Computed values

crystal & space group & theory & remark & calculated band gap [eV] & lab value \\
\hline
AgBa2PF2 & P63/mmc & HSE & - & 1.64 & - \\
TlBiTi$_2$O$_6$ & R3m, no. 160 & HSE & - & 2.37 & - \\
CaIrB & P213 & r²SCAN & - & 0.00 & - \\
CaCd$_2$P$_2$ & P-3m1, no. 164 & r²SCAN & - & 1.34 & band gap 1.58 eV (powder, photoluminescence) \\
RbSrAs & P-6m2 & r2SCAN+rVV10 & - & 0.00 & - \\
TlF & Fm-3m & DD-r2SCANH with spin-orbit coupling & - & 3.47 & - \\
TiP2Se2S4 & Fdd2 & r²SCAN & - & 1.49 & - \\
AlCd$_{2}$Cl$_{5}$ & I222 & HSE & - & 3.14 & - \\
HgTh$_2$N$_2$Te$_2$ & P4$_2$/nmc, no. 137 & HSE & - & 0.98 & - \\
huntite-type neodymium aluminum borate & - & r²SCAN & 4f levels left out & 5.93 & - \\
Li$_4$RhGe & Immm, no. 71 & r²SCAN & - & 0.00 & - \\
Na$_2$Sr$_2$U$_3$O$_{12}$ & R-3m, no. 166 & HSE & - & 3.46 & - \\
Sc$_2$Ta$_4$O$_2$Se$_{11}$ & P-1, no. 2 & HSE & - & 1.00 & - \\
CsAsF4 & Cc & G0W0 with spin-orbit coupling & - & 8.00 & - \\
AlPS4 & P-42c & r2SCAN+D4 & - & 3.01 & - \\
YMg$_2$ZnN$_3$ & P6$_3$/mmc, no. 194 & DD-r2SCANH with spin-orbit coupling & - & 2.39 & - \\
Cs$_4$(N$_3$)$_3$I & Im-3, no. 204 & GGA-PBEsol & - & 3.97 & - \\
Rb$_3$(N$_3$)Cl$_2$ & C2/m, no. 12 & r²SCAN & - & 4.66 & - \\
InTeCl (indium telluride chloride) & P3m1, no. 156 & HSE06+D3 & - & 2.55 & - \\
LiPdH & Pmm2, no. 25 & r²SCAN & - & 0.00 & - \\
InCl (indium(I) chloride) & Cmcm, no. 63 & HSE & - & 1.68 & - \\
CaIn$_3$P$_3$ & P3m1, no. 156 & DD-r2SCANH with spin-orbit coupling & - & 1.41 & - \\
BaOsN & P4/mmm, no. 123 & r2SCAN+D3 & - & 0.00 & - \\
LiSr$_2$TcH$_6$ & Fm-3m, no. 225 & HSE & - & 2.99 & - \\